At the HSE03 level, Li4YNbN4 (No. 10) shows a calculated VBM–CBM gap of 1.72 eV.

At the GGA-PBEsol level, ordered Ge0.125Si0.875 (No. 38) (-0.5% uniaxial deformation along [001]) (remark: without LO-TO splitting) shows an ω_max(Γ) of 502 cm⁻¹.

According to PBE+D3(BJ), CdPb3O4 (P4mm) has a hole conductivity effective mass (directional harmonic mean) of 0.866 m_e.

At the optB88-vdW level, Ba2AgSb (No. 225) shows a mean atomic volume of 36.9 A^3/atom.

According to PET-OMAD-S (machine-learned potential), Pb4SnSe5 (No. 139) has a shear modulus (VRH average) of 21.71 GPa, a Young's modulus E in the Hill approximation of 56.62 GPa, an elastic stiffness coefficient c11 of 77.17 GPa, an elastic stiffness coefficient c12 of 57.18 GPa, an elastic stiffness coefficient c13 of 10.13 GPa and an elastic stiffness coefficient c33 of 124.4 GPa.

According to GGA-PBEsol, rhombohedral antimony (No. 166) (remark: doubtful) has an electronic density of states near the Fermi level (within about 0.4 eV) of 0.193 states/eV per atom.

According to GGA-PBE, a 2D sheet of boron nitride (+1% equibiaxial in-plane strain) has an IP of 5.86 eV.

According to GGA-PBEsol, rhombohedral BFO (P = 5 GPa) has a largest atomic spin magnetic moment of 3.645 μB. When BiFeO3 (R3c) is measured, the ordered moment is 3.9 μB (for Fe, give or take 0.2, including the spin that spreads onto neighbouring oxygen, at 5 K, by inelastic neutron scattering, on a single crystal).

According to GGA-PBE, a 2D sheet of ReSeTe (remark: doubtful) has a work function of 3.53 eV.

According to SCAN, CsKH6PbO6 (No. 146) has a calculated min. direct gap of 2.797 eV.

According to r²SCAN, HfIrSi (No. 189) has an electronic density of states near the Fermi level (within about 0.2 eV) of 0.404 states/eV per atom.

At the GGA-PBEsol level, W2CoAl5 (No. 123) (+1.5% uniaxial deformation along [100]) shows a length of lattice vector c of 8.163 Å, a density of 8.133 g/cc, a mean distance to the closest neighbouring atom of 2.650 Å, a minimum first-shell coordination distance d_min of W of 2.650 Å, a longest center-to-vertex distance in the W coordination polyhedron of 2.855 Å and a ⟨ε⊥⟩ of -0.524 %.

At the GW (G0W0 from PBE) level, cesium hydride (No. 221) shows a calculated VBM–CBM gap of 4.49 eV. As measured, CsH (Fm-3m) has a band gap of 4.4 eV (at zero pressure).

At the revPBE+D3(BJ) level, β-gallium(II) selenide shows a heat of formation of -0.58 eV atom⁻¹. As measured, GaSe (phase not stated) has a formation enthalpy of -145 kJ/mol, or -0.7514 eV/atom (single crystal, 298.15 K, combustion and synthesis calorimetry).

According to PW91, Mg3Si2GeSb6 (P31m) has an electronic density of states near the Fermi level (within about 0.4 eV) of 0.406 states/eV per atom.

According to r²SCAN, Ga4P2AsSb (No. 38) (+1.5% uniaxial deformation along [100]) has a longest center-to-vertex distance in the Sb coordination polyhedron of 2.575 Å and a ⟨ε⊥⟩ of -0.319 %.

According to PET-MAD-S 1.6 (machine-learned potential), TiPt3Si3Ge (No. 6) has a heat of formation of -0.56 eV atom⁻¹.

According to PET-MAD-S 1.6 (machine-learned potential), AuAlAsI (No. 160) has a mean atomic volume of 27.6 A^3/atom.

According to DFT-LDA, Ni2In3 (No. 164) (+1% (11-20) biaxial strain) has a calculated VBM–CBM gap of 0.00 eV.

At the GGA-PBE level, Sn3Ge5 (P3m1) (-0.5% biaxial strain in the (0001) plane) shows a mean atomic volume of 28.5 A^3/atom.

At the GGA-PBE level, AlAg (No. 166) shows a lowest zone-center optical phonon frequency (negative if imaginary) of 122.3 cm⁻¹.

According to GGA-PBE, zirconium disilicide (No. 225) has a heat of formation of 0.21 eV atom⁻¹. In experiments on ZrSi2 (Cmcm), the formation enthalpy is -162 kJ/mol, or -0.559 eV/atom.

According to r²SCAN, Ta2Al3C4 (No. 194) (P = 10 GPa) has an electronic density of states near the Fermi level (within about 0.4 eV) of 0.125 states/eV per atom.

At the mBJ level, HfTiGe2O8 (I-42m) shows a calculated min. direct gap of 3.348 eV.